{"formula": "LaZn2", "sg": "P6/mmm", "xc": "DFT (PBEsol)", "volume [Å³/atom]": 21, "measured": "LaZn2 (Imma): volume = 23.00 Å³/atom (diffraction)"}
{"formula": "ordered Sr0.75Ca0.25O", "sg": "Pm-3m, #221", "xc": "r²SCAN+D4", "volume [Å³/atom]": 16}
{"formula": "Ti3Ru", "sg": "Fm-3m", "xc": "MACE-MPA-0 (machine-learned potential)", "volume [Å³/atom]": 16}
{"formula": "AgPbSeF", "sg": "P4/nmm, #129", "case": "biaxial ε∥ = -0.5%, (001) plane", "xc": "DFT (PBEsol)", "volume [Å³/atom]": 19}
{"formula": "rock-salt PbSe", "sg": "Fm-3m", "xc": "r2SCAN meta-GGA", "volume [Å³/atom]": 29, "measured": "volume = 28.67 Å³/atom (298 K, diffraction)"}
{"formula": "stannite-type Cu2HgSnTe4", "case": "biaxial ε∥ = +1.5%, (001) plane", "xc": "r²SCAN+D3(BJ)-ATM", "volume [Å³/atom]": 30}
{"formula": "Al3BAs3Sb", "sg": "P3m1, #156", "xc": "MACE-MPA-0 (machine-learned potential)", "volume [Å³/atom]": 23}
{"formula": "SrGe2Br3Cl3", "sg": "Cm", "xc": "rVV10", "volume [Å³/atom]": 30}
{"formula": "3R-NbSe2", "sg": "R3m", "xc": "r²SCAN+D3(BJ)", "volume [Å³/atom]": 22, "measured": "volume = 21.62 Å³/atom (diffraction)"}
{"formula": "ordered Ba0.5Sr0.5CdF4", "sg": "Cm, #8", "xc": "DFT (PBEsol)", "volume [Å³/atom]": 16}
{"formula": "silver monoiodide", "sg": "Cmme, #67", "xc": "rVV10", "volume [Å³/atom]": 35, "measured": "AgI (P6mm): volume = 34.45 Å³/atom (diffraction)"}
{"formula": "MgSc2HfO6", "sg": "R3, #146", "xc": "DFT (PBEsol)", "volume [Å³/atom]": 11}
{"formula": "Pb2CaSbBr2Cl", "sg": "P4/mmm, #123", "xc": "MS1", "volume [Å³/atom]": 34}
{"formula": "Ba10CaLa", "sg": "I4/mmm, #139", "xc": "AM05", "volume [Å³/atom]": 52}
{"formula": "WPt2Cu", "sg": "P4/mmm, #123", "case": "biaxial ε∥ = +1.5%, (100) plane", "xc": "DFT (PBEsol)", "volume [Å³/atom]": 14}
{"formula": "RbMgAsBr6", "sg": "P312, #149", "xc": "DFT (PBEsol)", "volume [Å³/atom]": 34}